Computed values

KBi2 [Fd-3m] by revPBE+D3(BJ) (remark: doubtful: it includes the strain energy of another functional's geometry) -> enthalpy of formation -0.3 eV atom⁻¹
NbS2 [P-3m1] by LDA -> atomic volume 18 A^3/atom
Ir-Co-Ni compound IrCo2Ni [#187], keeping the FeCo2Ni lattice by PBEsol -> magnetic moment 1.0 μB/atom
Cu3Sn2Sb2 [Cm] by PET-OMat-S (machine-learned potential) -> atomic volume 21 A^3/atom
Ba2ZrTiO6 (barium zirconium titanium oxide) [#99] by PBE -> electron effective mass m* 0.65 m_e
Mo1 Nb1 S2 Se2 [#156] by PBE+D3(BJ) -> atomic volume 19 A^3/atom
rock salt zirconium mononitride by LDA -> atomic volume 12 A^3/atom; vs observed: volume = 11.99 Å³/atom (diffraction)
B6 N5 P1 [#146], (0001) plane strained biaxially by -3.6%, remaining dimensions unchanged by PBEsol (remark: without LO-TO splitting) -> highest-frequency Γ mode without LO–TO splitting 1175 cm-1
barium iodide [#62] by PBEsol (remark: without LO-TO splitting) -> highest-frequency Γ mode without LO–TO splitting 109 cm-1
MoV3O8 (molybdenum vanadium oxide) [#12], (001) plane strained biaxially by +0.75% by r2SCAN -> atomic volume 10 A^3/atom
B1 yttrium mononitride by r2SCAN -> atomic volume 15 A^3/atom; vs observed: volume = 14.65 Å³/atom (diffraction)
GeSi7 [Cmm2], at 1.5 GPa by PBEsol (remark: doubtful: the gap is so narrow that the bands may be crossed or inverted) -> calculated E_g^dir 0.272 eV
Nb-Ta-Ru-Co compound NbTaRuCo5 [#25], under an applied pressure of 2.5 GPa by r2SCAN -> atomic volume 12 A^3/atom
GaInN2 (gallium indium nitride) [#156] by LDA -> calculated bandgap energy 0.3 eV; vs observed: In0.5Ga0.5N (alloy, wurtzite, P63mc): band gap = 1.75 eV (film, 295 K, optical absorption)
Ba3HfTi2O9 (barium hafnium titanium oxide) [#123] by PBEsol -> enthalpy of formation -3.3 eV atom⁻¹
Mo2 Se3 Te1 [#164], P-3m1 atomic arrangement with 6% mixed pairs by PBE+D3(BJ) -> calculated bandgap energy 0.4 eV; vs observed: Mo2 Se3 Te1 (alloy, P63/mmc): optical gap = 1.42 eV (1 layer, photoluminescence peak)